Calculated properties

Within DFT (PBEsol), CuGeSbTe (R3m) (+3.6% shear strain between [0001] and [11-20]) (remark: without LO-TO splitting) is found to have an ω_max(Γ) of 231 cm-1.
HfTi₂S₆ (P3̄1m) was studied in rVV10 (remark: without LO-TO splitting), where its ω_max(Γ) equals 332 cm-1.
Within MACE-MPA-0 (machine-learned potential), ordered GaAs₀.₄Sb₀.₆ (R3̄m) (remark: without LO-TO splitting) is found to have an ω_max(Γ) of 129 cm-1.
CaInO₂I (C2/m) was studied in DFT (LDA) (remark: without LO-TO splitting), where its ω_max(Γ) equals 560 cm-1.
BaPdZn2 (R-3m) (+3.6% biaxial strain in the (0001) plane) was studied in optB88-vdW (remark: without LO-TO splitting), where its ω_max(Γ) equals 169 cm-1.
Within DFT (PBEsol), BeZn₂Se₃ (Imm2) (on the lattice of BeZn2S3) (remark: without LO-TO splitting) is found to have an ω_max(Γ) of 611 cm-1. In the lab, unstrained BeZn2Se3 (alloy, F-43m) shows a highest zone-centre phonon of 466 cm⁻¹ (Raman backscattering).
Within DFT (PBEsol), ordered Cd₀.₂₅Zn₀.₇₅S (Amm2) (-0.8% biaxial strain in the (001) plane) (remark: without LO-TO splitting) is found to have an ω_max(Γ) of 334 cm-1.
CaLiSb (I4/mmm) was studied in DFT (r2SCAN) (remark: without LO-TO splitting), where its ω_max(Γ) equals 307 cm-1.
K2NaTa3O9 (P-3m1) was studied in MACE-MPA-0 (machine-learned potential) (remark: without LO-TO splitting), where its ω_max(Γ) equals 892 cm-1.
Within DFT (PBEsol), Ga₃BP₄ (P4̄m2) (+1.5% biaxial strain in the (001) plane) (remark: without LO-TO splitting) is found to have an ω_max(Γ) of 624 cm-1.
Within DFT (r2SCAN), Ca₃S₂Te (P3̄m1) (-1.5% biaxial strain in the (0001) plane) (remark: without LO-TO splitting) is found to have an ω_max(Γ) of 303 cm-1.
TeN₂ (Fd3̄m) was studied in DFT (PBEsol) (remark: without LO-TO splitting), where its ω_max(Γ) equals 1004 cm-1.
Within HISS+SOC, FrK₃F₄ (Cmmm) (remark: without LO-TO splitting) is found to have an ω_max(Γ) of 278 cm-1.
CsTiO₆I (P312) (-1% biaxial strain in the (0001) plane) was studied in r²SCAN+D3(BJ) (remark: without LO-TO splitting), where its ω_max(Γ) equals 705 cm-1.
AuCu4Ag (F-43m) was studied in DFT (r2SCAN) (remark: without LO-TO splitting), where its ω_max(Γ) equals 331 cm-1.
Y₃Co₂Ga (P4/mmm) was studied in HSE03 (remark: without LO-TO splitting), where its ω_max(Γ) equals 183 cm-1.
PtSi₂ (Pnnm) was studied in DFT (r2SCAN) (remark: without LO-TO splitting), where its ω_max(Γ) equals 458 cm-1.
LaPtGe₃ (I4mm) (+1.5% uniaxial strain along [001]) was studied in hybrid DFT (HSE06) (remark: without LO-TO splitting), where its ω_max(Γ) equals 238 cm-1.
Within DFT (PBEsol), KGaH (R3̄m) (remark: without LO-TO splitting) is found to have an ω_max(Γ) of 1264 cm-1.
Within DFT (r2SCAN), chalcopyrite CuGaTe₂ (+0.75% uniaxial strain along [001]) (remark: without LO-TO splitting) is found to have an ω_max(Γ) of 205 cm-1.
Within hybrid DFT (HSE06), Ti₂SiC (P4/mmm) (remark: without LO-TO splitting) is found to have an ω_max(Γ) of 558 cm-1.
Sr₃Ag₂Mg₂P₄ (P3̄m1) was studied in DFT (PBEsol) (remark: without LO-TO splitting), where its ω_max(Γ) equals 331 cm-1.
Mg₅Y (Cmmm) (+3.6% shear strain between [001] and [100]) was studied in DFT (LDA) (remark: without LO-TO splitting), where its ω_max(Γ) equals 250 cm-1.
WAlO4 (Cmmm) (+3.6% biaxial strain in the (010) plane, other dimensions held) was studied in DFT (r2SCAN) (remark: without LO-TO splitting), where its ω_max(Γ) equals 795 cm-1.